DFT results

2H delafossite AgAlO2 by HSE06 -> theoretical band gap 2.88 eV [lab value: AgAlO2 (Pna21): optical gap 2.8 eV (give or take 0.1, at an unstated temperature, by diffuse reflectance, on a powder)]
Ca2SnO4 (space group P2_1/m), pressure: 4 GPa by r²SCAN -> volume per atom 14.9 Å3/atom [lab value: Ca2SnO4 (Pbam) at ambient pressure: volume 13.02 Å³/atom (diffraction)]
CaHg2Cd2S5 (space group Imm2) by HSE06 -> theoretical band gap 1.55 eV
LiLu2AuO2Te2 (space group P-4m2) by TASK (remark: doubtful) -> harmonic mean of the directional hole effective masses 0.467 m₀